Formula, Symmetry, System, Functional, Average volume per atom [A^3/atom], measured
TaxSc1−xB2 (x = 0.25), No. 191, random substitutional alloy, r²SCAN, 9.7, -
Ga3AlP4, P-43m, -, r²SCAN, 20.4, -
CaAl2.5Ga1.5O7, No. 15, random substitutional alloy, r²SCAN, 12.8, -
lead(II) zirconate, No. 62, -, r²SCAN, 14.1, "PbZrO3 (Pbam): volume 14.25 Å³/atom (300 K, diffraction)"
2-MnP4, P-1, -, r²SCAN, 14.5, volume 14.61 Å³/atom (diffraction)
Sc0.75Zr2.25Fe2Si3, No. 63, random substitutional alloy, r²SCAN, 16.0, -
Ba3Mo2O2(PO4)4, No. 2, -, r2SCAN+U, 14.6, -
Cu2GeSe1.467S1.533, No. 44, random substitutional alloy, r²SCAN, 19.8, -
La4N3, No. 166, -, r2SCAN+rVV10, 21.7, -
Sr2V0.25Ti0.75O4, No. 139, random substitutional alloy, r2SCAN+U, 13.6, -
tetragonal antiperovskite Cr3AsN, -, -, r²SCAN, 11.9, volume 11.59 Å³/atom (diffraction)
YPSe2S2, No. 2, -, r2SCAN+rVV10, 25.5, -
RbLiPbS2, No. 12, -, r2SCAN+rVV10, 28.2, -
BiO2, C2/c, -, r²SCAN, 14.3, volume 13.98 Å³/atom (diffraction)